First-principles data

Calculations on stannic oxide(001) (Fd-3m) (9.0 Å film) with HSE06@PBE yield an ionization potential of 7.54 eV. In the lab, SnO2 (rutile, P42/mnm) shows an ionisation energy of 8.5 eV.

Calculations on Ti<sub>2</sub>Fe<sub>3</sub>Pt<sub>4</sub>(001) (C2/m) (15.3 Å film) with DFT-PBEsol yield a mean distance to the nearest neighbour of 2.618 Å, a distance between the film's outermost nuclei of 14.18 Å and a shortest distance between two atoms of 2.538 Å.

Calculations on a Bi<sub>Sb</sub> center in Au<sub>7</sub>AgIn<sub>2</sub>Sb<sub>2</sub> (C2/m) (1 in 4) with DFT-r2SCAN yield a substitution energy of 0.12 eV.

Calculations on Sr<sub>2</sub>Pt<sub>2</sub>GaAl (Ibam) with r2SCAN+SOC yield a density of states within about 0.4 eV of the Fermi level of 0.522 states/eV per atom.

With DFT-PBEsol, we obtain for Ta<sub>3</sub>AlC<sub>2</sub> MAX phase a density of states within about 0.4 eV of the Fermi level of 0.197 states/eV per atom.

With PET-MAD-S 1.6 (machine-learned potential), we obtain for a Ga<sub>Ge</sub> center in Ti<sub>5</sub>Ge<sub>3</sub> (P-31m) (1 in 18) a substitution energy of 0.62 eV.

Calculations on post-perovskite calcium ruthenium trioxide with DFT-PBEsol yield a reflectance at 589 nm of 17.34 %, a refractive index at 589 nm of 2.426, an extinction coefficient at 589 nm of 0.044, a refractive index at 193 nm of 2.054 and an extinction coefficient at 193 nm of 1.281.

With DFT-HSE06, we obtain for CaPtZn<sub>3</sub> (Cmcm) a density of states within about 0.2 eV of the Fermi level of 0.292 states/eV per atom.

Calculations on a Ge<sub>i</sub><sup>0</sup> center in Sc<sub>4</sub>GeCBi (P2<sub>1</sub>/m) (28-atom cell) with DFT-r2SCAN yield a density of states within about 0.4 eV of the Fermi level of 0.455 states/eV per atom.

With vdW-DF2, we obtain for a neutral Cu vacancy in a sheet of Cu2CrS4 (28-atom cell) an electron affinity of 5.73 eV.

With DFT-PBEsol, we obtain for a V<sub>Al</sub><sup>0</sup> center in TiAlN (I-4m2) (30-atom cell, from the pure elements) a defect formation energy of 1.21 eV.

With DFT-HSE06, we obtain for Zr substituting for Ta in Ta2Au (Fmmm) (12.5% Zr) a density of states within about 0.4 eV of the Fermi level of 0.616 states/eV per atom.

Calculations on the (001) surface of ScIrO4 (P21/c) (3.5 Å film) with HISS yield a calculated band gap of 2.64 eV.

Calculations on the (11-20) surface of PtPdAgB (R3m) (4.6 Å film) with DFT-r2SCAN yield a surface energy of 1.47 J/m².

Calculations on YRhCd<sub>4</sub> (F-43m) with DFT-PBEsol yield a volume of 19.8 Å³ per atom.

With r2SCAN+D3(BJ), we obtain for double perovskite LiLa<sub>2</sub>MoO<sub>6</sub> a calculated widest gap near the Fermi level of 2.367 eV and a calculated gap between filled and empty levels of 0.450 eV.

Calculations on W<sub>6</sub>Ag (C2/m) with OFR2 (remark: doubtful: it includes the strain energy of another functional's geometry) yield an energy of formation of 0.34 eV per atom.

Calculations on a S<sub>O</sub> center (2-fold site) in BaVO<sub>3</sub>Cl (Pnma) (1 in 24) with r2SCAN+D3(BJ)-ATM (remark: doubtful: it includes the strain energy of another functional's geometry) yield a substitution energy of 3.03 eV.

Calculations on a V<sub>Ni</sub><sup>0</sup> center in TiPdNiAl (F-43m) (32-atom cell) with HISS yield a density of states within about 0.4 eV of the Fermi level of 0.523 states/eV per atom.

With DFT (LDA), we obtain for palladium(IV) fluoride(100) (Fdd2) (11.5 Å film) a work function of 8.90 eV.

With DFT-r2SCAN, we obtain for Mn3Si (Fm-3m) a spin polarisation near the Fermi level of 22.11 % and a largest spin moment on one atom of 2.848 μB. When it is measured, the ordered moment is 1.72 μB (D0_3, for Mn, 4.2 K, C site).

Calculations on the (100) surface of Ga5NPAs3 (Imm2) (7.6 Å film) with HISS yield a calculated smallest direct gap of 1.239 eV.

With DFT-r2SCAN, we obtain for a Li<sub>Nb</sub> center in Nb<sub>3</sub>Te (Pm-3n) (8.33% Li) a lattice constant a of 5.260 Å, a mean distance from the doped site to its 14 nearest neighbours of 3.057 Å and a change in volume per atom of -0.601 %.

Calculations on MgPb<sub>2</sub>Se<sub>3</sub>(10-10) (P-3m1) (10.8 Å film) with SG4 (remark: doubtful: it includes the strain energy of another functional's geometry) yield a surface energy of 0.50 J/m².